[evGW0@r2SCAN] CaY2SnO6 [R3], +4.5% biaxial strain in the (10-10) plane, other dimensions held: calculated bandgap = 5.2 eV
[PET-OMat-S (machine-learned potential)] MgHg3SeTe3 [Amm2]: volume per atom = 35 A^3/atom
[PET-OMat-S (machine-learned potential)] MgPSe2Br [C2/m]: volume per atom = 26 A^3/atom
[LDA] SnCd2Zn2Te5 [R3m]: formation energy per atom = -0.3 eV atom⁻¹
[r²SCAN] Mg3CuAl3Ge2 [P-62m]: volume per atom = 17 A^3/atom
[HSE06] KTlGeCl6 [F-43m], using the CsKGeCl6 cell parameters: wavenumber of the lowest-lying optical phonon at the Brillouin zone centre (negative if imaginary) = -26.57 cm-1
[PBEsol] HfSn3S8 [P2]: G_VRH = 26.66 GPa, polycrystalline Young's modulus (Hill) = 71.53 GPa, Γ-point frequency of the computational cell's topmost phonon branch = 349.6 cm-1, ΔE_mix vs. Pbcn SnS2 and Pbcn HfS2 = 4.527 meV atom⁻¹, Poisson's ratio (Voigt–Reuss–Hill average) = 0.341, longitudinal sound speed in the polycrystalline material = 4.710 km/s
[PET-MAD-S 1.6 (machine-learned potential)] zinc-blende cadmium(II) sulfide, ε_biax = +2% in the (111) plane: E(ε) − E(0) = 6.005 meV atom⁻¹, mean biaxial stress (tension positive) = 1.855 GPa
[PBEsol+D3(BJ)] stibnite antimony(III) sulfide: calculated smallest valence-to-conduction band gap at the same k-point = 1.311 eV; vs lab value: smallest direct gap = 1.72 eV (single crystal, optical absorption)
[PBEsol] ScInAl2N4 [P-4m2], +1.6% biaxial strain in the (001) plane: volume per atom = 13 A^3/atom
[PBEsol] CuScSiTe4 [I-4] (remark: doubtful): mean high-frequency relative permittivity = 10.60, mean long-wavelength refractive index = 3.255
[mBEEF] K2NaAs [F-43m]: volume per atom = 29 A^3/atom
[r2SCAN+D3(BJ)] GaAlTeS [P3m1]: calculated smallest valence-to-conduction band gap at the same k-point = 1.351 eV
[r²SCAN] ordered In0.25Ga0.75Sb [I-42m]: calculated bandgap = 0.2 eV; vs lab value: In0.25Ga0.75Sb (alloy, F-43m): band gap = 0.5 eV (polycrystal, 300 K, electrical and optical)
[HSE06] Cd3AlGa2Sb3Te3 [Cm]: average distance between Al and its 4 nearest neighbours = 2.690 Å, average distance between Ga and its 4 nearest neighbours = 2.689 Å
[r2SCAN+D3(BJ)] PdPtSn2S8 [P-1], +3.6% biaxial strain in (100), no Poisson relaxation: E(ε) − E(0) = 31.41 meV atom⁻¹, mean biaxial stress (tension positive) = 6.271 GPa
[r2SCAN+SOC] NaCdIrH6 [F-43m], at 2.5 GPa: volume per atom = 9 A^3/atom
[r2SCAN+SOC] Ir6Zn3Al2Ga [Immm]: density of states within about 0.4 eV of the Fermi energy = 0.311 states/eV per atom
[PET-OMAD-S (machine-learned potential)] Li2Pb2S3 [C2/m] (remark: without LO-TO splitting): ω_max(Γ) = 397 cm-1
[r2SCAN+D3(BJ)] gallium orthoniobate [F-43m]: wavenumber of the lowest-lying optical phonon at the Brillouin zone centre (negative if imaginary) = -30.13 cm-1, mean high-frequency relative permittivity = 2.350, mean long-wavelength refractive index = 1.533, extraordinary minus ordinary refractive index = 0.000
[HSE06] Sc6Sn2N [Fm-3m]: Poisson's ratio (Voigt–Reuss–Hill average) = 0.303, longitudinal sound speed in the polycrystalline material = 5.386 km/s, aggregate shear-wave velocity VS = 2.863 km/s, Debye temperature (elastic) = 350.7 K
[PBEsol] NaMgCuSe2 [P2/c]: electron effective mass = 0.30 m0
[mBEEF] C15 TaV2 [Fd-3m]: formation energy per atom = -0.1 eV atom⁻¹
[r²SCAN] zinc-blende magnesium telluride: volume per atom = 34 A^3/atom; vs lab value: MgTe (P63mc): volume = 32.42 Å³/atom (diffraction)
[HSE06] NbAsS [Immm] (remark: without LO-TO splitting): ω_max(Γ) = 325 cm-1
[PBEsol] Li2B2STe2Se [C2]: directionally averaged hole effective mass (harmonic mean) = 0.333 m0, G_VRH = 27.08 GPa, polycrystalline Young's modulus (Hill) = 68.83 GPa, Poisson's ratio (Voigt–Reuss–Hill average) = 0.271, longitudinal sound speed in the polycrystalline material = 4.424 km/s
[DD-RSH-CAM] scheelite-type strontium molybdate(VI), ε_biax = +4.5% in the (100) plane: calculated bandgap = 7.1 eV
[PET-OMat-S (machine-learned potential)] MgHgZn2Te4 [R3m]: formation energy per atom = -0.5 eV atom⁻¹
[PBEsol] Nb6IrSn [Pm-3]: wavenumber of the lowest-lying optical phonon at the Brillouin zone centre (negative if imaginary) = 107.1 cm-1
[SevenNet-0 (machine-learned potential)] LaYCu4 [F-43m]: longitudinal sound speed in the polycrystalline material = 3.540 km/s, aggregate shear-wave velocity VS = 1.201 km/s, Debye temperature (elastic) = 155.0 K
[MS-PBEl] L12 HfPt3 [Pm-3m]: volume per atom = 16 A^3/atom; vs lab value: HfPt3 (P63/mmc): volume = 15.83 Å³/atom (diffraction)
[optB88-vdW] CoGe2 [Fm-3m], on the lattice of CoSi2: wavenumber of the lowest-lying optical phonon at the Brillouin zone centre (negative if imaginary) = 238.9 cm-1